SrCaMg (P-1) by PBEsol -> volume per atom 38 Å^3/atom
TaMo3Se6Te2 (Cm) by r²SCAN+D3(BJ) -> volume per atom 22 Å^3/atom
VMoO5 (P4/n) by PET-OMat-S (machine-learned potential) -> volume per atom 15 Å^3/atom; vs experiment: volume 13.30 Å³/atom (diffraction)
PtCd2Ag2 (Cm) by PBEsol -> volume per atom 17 Å^3/atom
PbCdSnS3 (P3m1) by r²SCAN+rVV10 -> volume per atom 23 Å^3/atom
thortveitite-type Cd2V2O7 by LDA -> volume per atom 14 Å^3/atom; vs experiment: Cd2V2O7 (P-1): volume 12.79 Å³/atom (296 K, diffraction)
W4Mo4Cr (Fmmm) by PBEsol -> volume per atom 15 Å^3/atom
CsTiSe2 (C2/c) by HSE06 -> volume per atom 37 Å^3/atom
γ-CsPbI3 (Pnma) by PBEsol -> volume per atom 44 Å^3/atom; vs experiment: volume 47.46 Å³/atom (295 K, diffraction)
Ta3Al2 (P4/mbm) by PET-OMAD-S (machine-learned potential) -> volume per atom 17 Å^3/atom
Mg4IrRhGe2 (P-6m2) by r2SCAN -> volume per atom 17 Å^3/atom
BaY2S3 (C2/m) by SevenNet-l3i5 (machine-learned potential) -> volume per atom 24 Å^3/atom
BiSbP2S2 (P1) by rVV10 -> volume per atom 27 Å^3/atom
Rb2TiF5 (Immm) by MACE-MPA-0 (machine-learned potential) -> volume per atom 19 Å^3/atom
Ti3FeIr2 (P4/mmm) by PBEsol -> volume per atom 14 Å^3/atom
Pt3Au2Cu4 (C2/m) by r2SCAN -> volume per atom 14 Å^3/atom